{"compound": "GaAl3N3P", "space_group": "Amm2, #38", "system": "at 15 GPa", "method": "HSE06", "calculated band gap [eV]": 0.3}
{"compound": "Ag2CdGeS2Te2", "space_group": "Fmm2, #42", "method": "HSE06", "calculated band gap [eV]": 0.5}
{"compound": "ordered In0.25Ga0.75P", "space_group": "P3m1, #156", "system": "-2.4% biaxial strain in the (10-10) plane", "method": "PBEsol", "calculated band gap [eV]": 0.6}
{"compound": "CaCdMgSi2", "space_group": "I-4m2, #119", "method": "HSE06", "calculated band gap [eV]": 0.0}
{"compound": "Nb2Ni", "space_group": "I4/mcm, #140", "system": "+0.8% biaxial strain in the (100) plane", "method": "HSE06", "calculated band gap [eV]": 0.0}
{"compound": "KNaBa2Br6", "space_group": "R3, #146", "system": "-1.5% biaxial strain in the (0001) plane", "method": "evGW@r2SCAN", "calculated band gap [eV]": 7.7}
{"compound": "CuPt-ordered GaP0.5As0.5", "space_group": "R3m, #160", "system": "+1% biaxial strain in the (0001) plane, other dimensions held", "method": "PBEsol", "calculated band gap [eV]": 0.8, "lab value": "unstrained GaP0.5As0.5 (alloy, F-43m): band gap 2.0 eV (300 K)"}
{"compound": "MgCr2SnO6", "space_group": "R3", "method": "HSE06", "calculated band gap [eV]": 4.3}
{"compound": "WPd2Ag", "space_group": "P4/mmm, #123", "system": "+1.5% biaxial strain in the (001) plane, other dimensions held", "method": "LDA", "calculated band gap [eV]": 0.0}
{"compound": "TiNiSi4", "space_group": "R-3m, #166", "system": "-1.5% uniaxial strain along [11-20]", "method": "HSE06", "calculated band gap [eV]": 0.0}
{"compound": "Y4InAl2N7", "space_group": "R3m, #160", "method": "PBEsol0", "calculated band gap [eV]": 2.5}
{"compound": "BiSbTe5", "space_group": "Cm, #8", "system": "-3% uniaxial strain along [010]", "method": "evGW0@r2SCAN", "calculated band gap [eV]": 0.8}
{"compound": "SnPb3F4Br4", "space_group": "Cm", "system": "-1.6% uniaxial strain along [010]", "method": "optB88-vdW", "remark": "doubtful: the cells may differ in a second way, such as a distortion that only some of them made, so their differences needn't come from the stated change", "calculated band gap [eV]": 2.6}
{"compound": "MnAl3", "space_group": "Pm-3m, #221", "system": "at 12 GPa", "method": "r2SCAN", "calculated band gap [eV]": 0.0, "lab value": "MnAl3 (phase not stated) at ambient pressure: band gap 0 eV (metallic, no gap)"}
{"compound": "AgCd2AlS4", "space_group": "I-42m, #121", "system": "on the lattice of AgHg2AlS4", "method": "DD-r2SCANH", "calculated band gap [eV]": 3.0}
{"compound": "TiP2O6F2", "space_group": "P-3m1, #164", "system": "-1.5% biaxial strain in the (0001) plane", "method": "DD-RSH-CAM", "calculated band gap [eV]": 6.9}
{"compound": "PtS2", "space_group": "R-3m, #166", "system": "-3.6% biaxial strain in the (0001) plane", "method": "vdW-DF-cx", "calculated band gap [eV]": 0.8, "lab value": "unstrained PtS2 (P-3m1): band gap 0.7 eV (powder, quoted from Hulliger)"}
{"compound": "GaPSe4", "space_group": "P-42c, #112", "system": "at 1.5 GPa", "method": "PBEsol+D3(BJ)", "calculated band gap [eV]": 0.8}
{"compound": "NbRuRhGa", "space_group": "F-43m, #216", "method": "r2SCAN", "calculated band gap [eV]": 0.0}
{"compound": "YN2", "space_group": "C2/c, #15", "method": "HISS+SOC", "remark": "doubtful: it relaxed to a cell whose proportions differ from the given one's by over 8%", "calculated band gap [eV]": 0.0}
{"compound": "ZnSnS2", "space_group": "C2/m, #12", "method": "HSE06", "calculated band gap [eV]": 0.4}
{"compound": "Rb3Al2GaBi3H3", "space_group": "R3, #146", "system": "+3% uniaxial strain along [1-100]", "method": "PBEsol", "calculated band gap [eV]": 0.1}
{"compound": "AlSe", "space_group": "Fm-3m, #225", "system": "on the lattice of InSe", "method": "OFR2", "calculated band gap [eV]": 0.0}
{"compound": "Ag2CdZrS4", "space_group": "I-42m", "system": "-1.5% biaxial strain in the (100) plane", "method": "HSE06", "calculated band gap [eV]": 2.3}
{"compound": "CaThBr6", "space_group": "C2/m", "method": "HSE06+D3(BJ)", "calculated band gap [eV]": 4.8}
{"compound": "CsRb3Tl2Ag2Te4", "space_group": "Pm", "system": "on the lattice of CsRb3Tl2In2Te4", "method": "HSE06", "calculated band gap [eV]": 1.8}
{"compound": "KZnSb", "space_group": "P-6m2", "method": "HSE06", "calculated band gap [eV]": 1.1}
{"compound": "SrMgO2", "space_group": "P3_121, #152", "method": "SCAN+rVV10", "calculated band gap [eV]": 3.7}
{"compound": "V4NiPd", "space_group": "P2/m, #10", "method": "r2SCAN", "calculated band gap [eV]": 0.0}
{"compound": "Mg2Zn3CdS2Se4", "space_group": "P1, #1", "method": "PBEsol", "calculated band gap [eV]": 1.8}
{"compound": "GdPb3", "space_group": "R-3m, #166", "method": "HSE06", "calculated band gap [eV]": 0.0}
{"compound": "RbLiTe", "space_group": "P4/nmm, #129", "method": "LDA+SOC", "calculated band gap [eV]": 1.7}